First-principles data

formula, symmetry, system, method, remark, net spin moment [μB/atom], experiment
Li2Mn3VO8, C2/m, -, DFT (PBE), -, 0.37, -
SrVOF4, "Fdd2, #43", -, r2SCAN meta-GGA, -, 0.14, -
Mn3PtNi2Sb3, "P3m1, #156", -, AM05, -, 1.33, -
CsV2F7, "C2/c, #15", -, r2SCAN meta-GGA, -, 0.40, -
VSnS3Se, "P3m1, #156", -3.6% uniaxial strain along [1-100], MS2, -, 0.18, -
Ba2TiVS6, "P-3m1, #164", "+2% biaxial strain in the (0001) plane, other dimensions held", DFT (PBEsol), -, 0.03, -
Ru5Co, "P-6m2, #187", on the lattice of Ru5Ir, DFT (PBEsol), doubtful, 0.20, -
RbCr11O17, "R3m, #160", -, r2SCAN meta-GGA, -, 1.14, -
Cr2PCl, "P-4m2, #115", -, DFT (PBE), -, 2.00, -
GdCo2Si2, "I4/mmm, #139", -, DFT (PBE), -, 1.42, -
ordered MnSe0.5Te0.5, "P3m1, #156", -, DFT (PBE), not the ground state, 2.49, -
MoFeSn, "P63/mmc, #194", -, DFT (PBEsol), -, 0.00, -
VSSe, -, two-dimensional (2D) nanosheet, DFT (PBE), -, 0.33, -
Hg2Mn3O8, "C2/m, #12", -, r2SCAN meta-GGA, -, 0.69, -
FeNi3Si2, P-3m1, -, DFT (PBE), -, 0.17, -
TiPtTe4, P2/m, -, DFT (PBEsol), -, 0.00, -
MnFe3B4, "Pm, #6", -, r2SCAN meta-GGA, -, 1.00, -
Mn3Ga, Pm-3n, -, DFT (PBE), not the ground state; doubtful, 0.27, "Mn3Ga (D022, I4/mmm): saturation moment per atom 0.26 μB"
CrNbN2, "R-3m, #166", -, DFT (PBEsol), -, 0.43, -
Ca2Mn6P5, "I4/mmm, #139", -, DFT (PBE), -, 0.82, -
W2Co3Ag, R-3m, on the lattice of Ti2Co3Ag, DFT (PBE), -, 0.90, -
CoNiCuSn, "P21/m, #11", +0.75% uniaxial strain along [001], vdW-DF-cx, -, 0.31, -
Nd2O2Se, "P-3m1, #164", -2% biaxial strain in the (0001) plane, DFT (PBEsol), -, 1.20, -
NaFeO2, "C2/m, #12", +1% biaxial strain in the (100) plane, SCAN, -, 0.00, "unstrained NaFeO2 (R-3m): saturation moment per atom 1.25 μB (in a saturating field, pulsed-field magnetization to 25 T)"
MnP-type FeP, "Pnma, #62", -2% biaxial strain in the (010) plane, DFT (PBEsol), -, 0.00, -
post-perovskite CaRhO3, -, -, LAK, -, 0.20, -
CsMn2P2, "I4/mmm, #139", -, DFT-LDA, -, 0.65, -
Mn3GaN, "Pm-3m, #221", -, DFT (PBE), -, 0.59, -
O3-KCrS2, -, spins ferromagnetic, r2SCAN meta-GGA, -, 0.75, -
Pb2FeSi2O7, "P-421m, #113", -, r2SCAN meta-GGA, -, 0.00, -
TiVO4, "P-421m, #113", -1% uniaxial strain along [001], DFT (PBEsol), -, 0.17, -
MoCo3, "P-6m2, #187", -, DFT (PBEsol), -, 0.96, -